magnesiochromite (MgCr2O4), [111] axis strained uniaxially by -1.6% by DFT (PBEsol) (remark: not the ground state) -> reciprocal of the direction-averaged inverse hole effective mass 3.146 m_e, maximum spin magnetic moment on a single atom 2.835 μB, E_strain 2.153 meV atom⁻¹, uniaxial stress (tension positive) -3.935 GPa [observed: unstrained MgCr2O4 (Fd-3m): ordered moment = 2.63 μB (for Cr, 4.2 K)]
trigonal MgCd2PAs in #156, [11-20] axis strained uniaxially by +1.2% by SCAN -> E_strain 0.392 meV atom⁻¹, uniaxial stress (tension positive) 0.587 GPa
Cd4Hg2SSe5 in P3m1 by mBJ -> reciprocal of the direction-averaged inverse hole effective mass 0.359 m_e
orthorhombic TlBiI4 (thallium bismuth iodide) in #65 by HSE06@PBE -> calculated electronic band gap 1.4 eV
tetragonal CoNiSi4 (cobalt nickel silicide) in #123, at 6 GPa by DFT (PBE) -> calculated electronic band gap 0.0 eV
MoTe2 (molybdenum telluride), two-dimensional structure by DFT (r2SCAN) -> E_vac − E_CBM 3.9 eV
LuYO3 in P3m1 by DFT (PBEsol) (remark: doubtful) -> formation energy from the elements -3.7 eV per atom
tetragonal YLuGa2O6 (yttrium lutetium gallium oxide) in #121, at 5 GPa by DFT (PBE) -> mean atomic volume 11 Å³/atom
tetragonal ordered Sn0.5Ge2.5Pb2 in #119 by DFT (PBE) -> DOS within ~0.2 eV of EF 0.192 states/eV per atom
wurtzite ZnSe in P63mc, +2% biaxial strain in the (0001) plane by DFT (PBE) -> E_strain 6.044 meV atom⁻¹, avg. in-plane stress (+ = tension) 2.230 GPa
tetragonal ordered Cd0.25Mg0.25Zn0.5Se in #111, biaxially strained by +1.6% in the (110) plane by PET-OMat-S (machine-learned potential) -> mean atomic volume 26 Å³/atom
trigonal ordered Mg0.5Zn0.5O in #156 by PBEsol+D3 -> mean atomic volume 12 Å³/atom
hexagonal Bi-Pd compound BiPd in #194 by DFT (PBEsol) -> mean atomic volume 22 Å³/atom [observed: volume = 22.04 Å³/atom (diffraction)]
hexagonal PbZnSe2 (lead zinc selenide) in #186 by DFT (r2SCAN) -> mean atomic volume 30 Å³/atom
monoclinic HfNb5C3N3 in #8 by DFT (PBEsol) -> formation energy from the elements -1.0 eV per atom
trigonal Pb3S2Se in #164 by DFT (PBEsol) -> formation energy from the elements -0.5 eV per atom
orthorhombic Co-Cu compound Co5Cu3 in #42, biaxially strained by -1.5% in the (010) plane by revPBE -> DOS within ~0.2 eV of EF 0.902 states/eV per atom, spin polarization near EF -65.19 %, maximum spin magnetic moment on a single atom 1.645 μB
trigonal PbSi3C2Ge2 in #156 by MACE-MPA-0 (machine-learned potential) (remark: doubtful: it includes the strain energy of another functional's geometry) -> formation energy from the elements 0.3 eV per atom
orthorhombic ordered Hf0.75Zr0.25O2 in #38 by DFT (PBE) (remark: doubtful: it includes the strain energy of another functional's geometry) -> formation energy from the elements -3.5 eV per atom
chalcopyrite LiInS2 in #122 by revPBE -> calculated direct band gap 2.198 eV [observed: LiInS2 (Pna21): band gap = 3.56 eV (298 K)]
rhombohedral ordered Cd0.5Hg0.5Se in #160, biaxially strained by -2% in the (0001) plane by PBE+D3(BJ) -> mean atomic volume 28 Å³/atom
tetragonal ordered Zn0.5Hg0.5S in #115, [100] axis strained uniaxially by -0.75% by SevenNet-0 (machine-learned potential) (remark: without LO-TO splitting) -> highest phonon wavenumber at q = 0 (without LO–TO splitting) 277 cm-1
WMoSe4, sheet by DFT (PBEsol) -> reciprocal of the direction-averaged inverse hole effective mass 0.534 m_e
trigonal ordered In0.5Ga0.5S0.25Se0.75 in #156 by PBE+D3(BJ) -> lowest q = 0 optical phonon frequency ν_opt (minus sign if imaginary) 19.83 cm-1